Calculated properties

## PtRhScMg (space group F-43m)
DFT-r2SCAN results
D(E) averaged from about 0.2 eV below to about 0.2 eV above EF: 0.448 states/eV per atom
Fermi-surface average of vF: 4.264 10⁵ m/s

## Ba2CaReO6 (space group Fm-3m), Rb substituting for Ba, 1 in 8
PET-OMat-S (machine-learned potential) results
energy of substitution: 1.9 eV

## Ga2CuAsSe2 (space group Cmc2_1), (0 1 0)-oriented surface, 3.4 Å thin film
DFT-r2SCAN results
EA: 3.5 eV

## La3Ga5SnO14 (space group P321)
MACE-MPA-0 (machine-learned potential) results
cell volume per atom: 14 A^3/atom
lab value: volume = 13.19 Å³/atom (diffraction)

## ordered In0.875Ga0.125As (space group I-4m2), Te_As (next to 4 In), on 1 of 16 sublattice sites
DFT-PBEsol results
energy of substitution: 0.3 eV

## Ag2CrO2 (space group P-3m1), (10-10) surface, 10.1 Å film
DFT-r2SCAN results
mean distance to the closest neighbouring atom: 2.044 Å
vertical distance between the film's topmost and bottommost nuclei: 9.326 Å
smallest interatomic separation: 1.872 Å

## BaTlSb (space group P63mc), (10-10) surface, 12.6 Å film
DFT-r2SCAN results
ionization potential (IP): 3.3 eV

## Pt2La2SiGe3 (space group Amm2)
PET-OMat-S (machine-learned potential) results
cell volume per atom: 21 A^3/atom